First-principles data

Calculations on the Ir-Rh-Hg-Ga compound IrRhHgGa [#216] with HSE06 yield a lowest optical-branch frequency at the BZ center (negative for an imaginary mode) of 132.7 1/cm. With HLE16, we obtain for the zinc telluride ZnTe (strained +4.5% in shear between [001] and [110]) a theoretical minimum direct band gap of 1.981 eV. As measured, unstrained ZnTe (F-43m) has a band gap of 2.39 eV (2 K). Calculations on the Pd-Ag compound Pd3Ag [#25] with EAM (force field) yield a mean atomic volume of 15.3 Å^3/atom. Calculations on SnSi2Ge3 [#119] ([001] axis strained uniaxially by +2%) with PET-OMat-S (machine-learned potential) yield a mean atomic volume of 24.6 Å^3/atom.